{"compound": "Ca4SbBr5", "space_group": "C2/m", "method": "HSE", "theoretical Eg [eV]": 2.01}
{"compound": "Sn2P2S6", "space_group": "Cmc21", "method": "HSEsol", "theoretical Eg [eV]": 1.50}
{"compound": "BPON2", "space_group": "P21", "method": "r²SCAN", "theoretical Eg [eV]": 6.33}
{"compound": "Cs6Rb2HfSnO8", "space_group": "Pc", "method": "HSE", "theoretical Eg [eV]": 3.99}
{"compound": "MoSe2", "space_group": "P-6m2", "method": "HSE", "theoretical Eg [eV]": 1.80, "lab value": "MoSe2 (P-6m2): optical gap = 1.54 eV (film, 1 layer, room-temperature photoluminescence)"}
{"compound": "InGe2Te", "space_group": "P-3m1", "method": "HSE", "theoretical Eg [eV]": 0.48}
{"compound": "ordered RbBr0.5Cl2.5", "space_group": "#166", "method": "HSE", "theoretical Eg [eV]": 3.55}
{"compound": "PtAsP", "space_group": "#198", "method": "HSE", "theoretical Eg [eV]": 1.12}
{"compound": "Sc2N", "space_group": "R-3m", "method": "r²SCAN", "theoretical Eg [eV]": 0.00}
{"compound": "NiRbO2", "space_group": "#12", "method": "r2SCAN+U", "theoretical Eg [eV]": 1.97}
{"compound": "weissbergite (TlSbS2)", "method": "HSE", "theoretical Eg [eV]": 2.06, "lab value": "band gap = 1.67 eV (direct)"}
{"compound": "Ga2AgSi2AsP4", "space_group": "#5", "method": "HSE", "theoretical Eg [eV]": 1.25}
{"compound": "Lu3SbTe2", "space_group": "#164", "method": "vdW-DF-cx", "theoretical Eg [eV]": 0.00}
{"compound": "N2O3", "space_group": "#19", "method": "HSE06+D3", "theoretical Eg [eV]": 2.88}
{"compound": "BeSiP2", "space_group": "#26", "method": "GW (G0W0 from r2SCAN)", "theoretical Eg [eV]": 1.80}
{"compound": "PdGe2O6", "space_group": "#136", "method": "r²SCAN", "theoretical Eg [eV]": 1.33}
{"compound": "Sr3As4", "space_group": "#43", "method": "G0W0 with spin-orbit coupling", "theoretical Eg [eV]": 1.31}
{"compound": "wurtzite MgTe", "space_group": "P63mc", "method": "evGW0", "theoretical Eg [eV]": 4.24, "lab value": "band gap = 3.49 eV (β, wurtzite, direct)"}
{"compound": "CdTe2", "space_group": "#113", "method": "HSE", "theoretical Eg [eV]": 1.47, "lab value": "CdTe2 (Pa-3): band gap = 1.08 eV (film, indirect gap)"}
{"compound": "ZnSb2Se", "space_group": "R3m", "method": "HSEsol", "theoretical Eg [eV]": 0.38}
{"compound": "CeCaP2", "space_group": "#141", "method": "HSE", "theoretical Eg [eV]": 1.02}
{"compound": "Ca2BeSi2O7", "space_group": "P-421m", "method": "r²SCAN", "theoretical Eg [eV]": 5.80}
{"compound": "CsSbO3", "space_group": "#148", "method": "HSE", "theoretical Eg [eV]": 4.27}
{"compound": "CS2", "space_group": "#64", "method": "HSE", "theoretical Eg [eV]": 3.80}